According to DFT (PBEsol), ZrTaP (space group P-62m, #189) has a volume per atom of 16.5 Å³ per atom.

According to hybrid DFT (HSE06), BeInAlTe3Se (space group P1) (remark: doubtful: it includes the strain energy of another functional's geometry) has an energy of mixing ΔE_mix (reference states: BeInAlSe4 and BeInAlTe4, both in space group I-4) of 10.34 meV/atom.

According to r2SCAN0, PbF4 (space group I41/amd) has a calculated minimum direct energy gap of 4.655 eV.

According to DFT (r2SCAN), Na2Al2SSe3 (space group C2) has a volume per atom of 25.2 Å³ per atom.

According to DFT (r2SCAN), PdSb2 (space group Pnnm) has a volume per atom of 23.9 Å³ per atom. In the lab, PdSb2 (Pa-3) shows a volume of 22.51 Å³/atom (diffraction).

At the DFT (r2SCAN) level, zirconium orthogermanate (ZrGeO4) (space group I4_1/a, #88) (-0.8% biaxial strain in the (100) plane) shows an elastic strain energy of 1.636 meV/atom and an average in-plane stress (σxx + σyy)/2 (tensile > 0) of -3.158 GPa.

According to PBE0-1/3, BAl2N3 (space group Cc, #9) (-2% biaxial strain in the (100) plane) has a calculated VBM–CBM gap of 5.57 eV.

According to PET-OMat-S (machine-learned potential), LiRuGa2 (space group Fm-3m, #225) has a volume per atom of 14.0 Å³ per atom. Experiment gives it a volume of 14.03 Å³/atom (diffraction).